First-principles data

optB88-vdW gives Pb2MgSSe2 (Imm2) (under uniaxial strain of +0.75% in the [100] direction) an atomic volume of 26.4 Å³/atom.

HSE gives Ag2In (R3m) an atomic volume of 19.8 Å³/atom.

GGA-PBEsol predicts that MgScCu3Ag (R3m) has an atomic volume of 15.2 Å³/atom.

When Na2WO4 (Fd-3m) is measured, the volume is 13.59 Å³/atom (298 K, diffraction). PET-OMat-S (machine-learned potential) gives Na2WO4 (I-42m) an atomic volume of 20.0 Å³/atom.

GGA-PBEsol predicts that LaMgAsO (P4/nmm) has an atomic volume of 19.8 Å³/atom.

HSE gives ordered In0.25Al0.75As0.5Sb0.5 (R3m) (under biaxial strain of -3% in the (0001) plane) an atomic volume of 26.3 Å³/atom.

r²SCAN predicts that LiScPtSn (F-43m) has an atomic volume of 17.1 Å³/atom.

PET-MAD-S 1.6 (machine-learned potential) gives Cu2CdSiSeTe3 (Cm) (-1% uniaxial strain along [100]) an atomic volume of 26.5 Å³/atom.

HSE predicts that Sc3S4 (I4/mmm) (under biaxial strain of +0.8% in the (100) plane) has an atomic volume of 19.8 Å³/atom.

Experimentally, unstrained ZrGeO4 (I41/a) has a volume of 10.41 Å³/atom (diffraction). AM05 gives ZrGeO4 (Cmmm) (under biaxial strain of -0.8% in the (010) plane) an atomic volume of 10.9 Å³/atom.

DFT-LDA gives NaCuS (P63/mmc) an atomic volume of 16.7 Å³/atom.

PET-OMat-S (machine-learned potential) gives ScInPbBr6 (P312) an atomic volume of 38.1 Å³/atom.

r²SCAN predicts that Hf3CN2 (P-3m1) has an atomic volume of 11.9 Å³/atom.

PET-OMAD-S+D3(BJ) (machine-learned potential) gives BaBi2O4 (C2/m) (under biaxial strain of -1.2% in the (100) plane) an atomic volume of 17.3 Å³/atom.

r²SCAN+D3(BJ) predicts that Cd2La2Sb2N (I4/mmm) has an atomic volume of 25.4 Å³/atom.

GGA-PBEsol predicts that NbIr2Al (Fm-3m) has an atomic volume of 15.0 Å³/atom.

SevenNet-l3i5 (machine-learned potential) predicts that Pt2CuAl (P4/mmm) has an atomic volume of 14.1 Å³/atom.

In the lab, CsPbF3 (Pm-3m) shows a volume of 22.12 Å³/atom (diffraction). r²SCAN gives cubic CsPbF3 an atomic volume of 22.6 Å³/atom.

r²SCAN predicts that CdHg5S4Te2 (P3m1) has an atomic volume of 28.9 Å³/atom.

Experimentally, Ru2Si3 (P-4c2) has a volume of 13.47 Å³/atom (diffraction). GGA-PBEsol gives Ru2Si3 (P-3m1) an atomic volume of 13.9 Å³/atom.

MS2 gives LiCO3 (R-3c) an atomic volume of 9.5 Å³/atom.

r²SCAN predicts that Ba2PtZnN (P4/mmm) has an atomic volume of 26.2 Å³/atom.

Experimentally, Al2O3 (R-3c) has a volume of 8.48 Å³/atom (diffraction). r²SCAN gives Al2O3 (R3m) an atomic volume of 9.0 Å³/atom.

GGA-PBEsol predicts that Ag2ZnSiS4 (Pc) (under biaxial strain of +1.5% in the (010) plane) has an atomic volume of 20.4 Å³/atom.

PET-OMat-S (machine-learned potential) gives AuBPAs (Pmm2) an atomic volume of 16.7 Å³/atom.

OFR2 gives HfTaSi2 (P4/mmm) an atomic volume of 15.9 Å³/atom.

MACE-MPA-0 (machine-learned potential) predicts that ordered ScNi4Al0.5In0.5 (Immm) has an atomic volume of 14.0 Å³/atom.

rigid-ion Morse (force field) gives ordered Sr0.5Ca0.5O (R-3m) an atomic volume of 15.2 Å³/atom.

GGA-PBEsol gives SrN3F (P21/m) an atomic volume of 14.3 Å³/atom.

r²SCAN+rVV10 gives ZrHfMo (P3m1) an atomic volume of 19.5 Å³/atom.

r²SCAN gives Cu2ZnSiSe2Te2 (C2) an atomic volume of 23.7 Å³/atom.

TM predicts that Fe2Si (P-3m1) has an atomic volume of 10.4 Å³/atom.